{"formula": "Co2Fe3Mn", "sg": "P4/mmm", "case": "-1% biaxial strain in the (001) plane", "xc": "PET-OMat-S (machine-learned potential)", "volume [Å³/atom]": 11}
{"formula": "monoclinic HfO2", "sg": "P21/c", "case": "+3% biaxial strain in the (001) plane", "xc": "PET-OMat-S (machine-learned potential)", "volume [Å³/atom]": 12, "observed": "unstrained HfO2 (P21/c): volume = 11.53 Å³/atom (diffraction)"}
{"formula": "BiSbSeTe2", "sg": "C2/m", "case": "+1.5% biaxial strain in the (100) plane", "xc": "PET-MAD-S 1.6+D3(BJ) (machine-learned potential)", "volume [Å³/atom]": 32}
{"formula": "Fe2NiPt", "sg": "R3m", "xc": "MACE-MPA-0 (machine-learned potential)", "volume [Å³/atom]": 13}
{"formula": "K2TaVO6", "sg": "P4/mmm", "xc": "r2SCAN", "volume [Å³/atom]": 12}
{"formula": "C6Si5Sn", "sg": "R3", "case": "+1.6% biaxial strain in the (0001) plane", "xc": "GFN1-xTB (tight binding)", "volume [Å³/atom]": 12}
{"formula": "cubic BaTiO3", "sg": "Pm-3m", "case": "-0.75% biaxial strain in the (110) plane", "xc": "PBEsol", "volume [Å³/atom]": 13, "observed": "unstrained BaTiO3 (Pm-3m): volume = 13.14 Å³/atom (298 K, diffraction)"}
{"formula": "Cl2CsI", "sg": "R-3m", "xc": "PBE", "volume [Å³/atom]": 38, "observed": "volume = 35.27 Å³/atom (diffraction)"}
{"formula": "O5RuW", "sg": "I4mm", "xc": "PBEsol", "volume [Å³/atom]": 17}
{"formula": "AlGaInN3", "sg": "P3m1", "xc": "SevenNet-l3i5 (machine-learned potential)", "volume [Å³/atom]": 13}
{"formula": "Sr2ZrTiO6", "sg": "I4/m", "xc": "rigid-ion Morse (force field)", "volume [Å³/atom]": 13}
{"formula": "Cu3N", "sg": "Pm-3m", "xc": "PET-MAD-S 1.6 (machine-learned potential)", "volume [Å³/atom]": 13, "observed": "volume = 13.87 Å³/atom (diffraction)"}
{"formula": "h-BN", "case": "-1.5% uniaxial strain along [1-100]", "xc": "rVV10", "volume [Å³/atom]": 9, "observed": "unstrained BN (P63/mmc): volume = 9.04 Å³/atom (diffraction)"}
{"formula": "Nb2O10TaV", "sg": "Pm", "xc": "r²SCAN+D3(BJ)", "volume [Å³/atom]": 12}
{"formula": "NbO5V", "sg": "Cm", "case": "+2.4% biaxial strain in the (010) plane", "xc": "PBEsol", "volume [Å³/atom]": 13}
{"formula": "Se", "sg": "Pm-3m", "case": "+1.2% biaxial strain in the (001) plane", "xc": "PBE+SOC", "volume [Å³/atom]": 24, "observed": "unstrained Se (P21/c): volume = 29.81 Å³/atom (299 K, diffraction)"}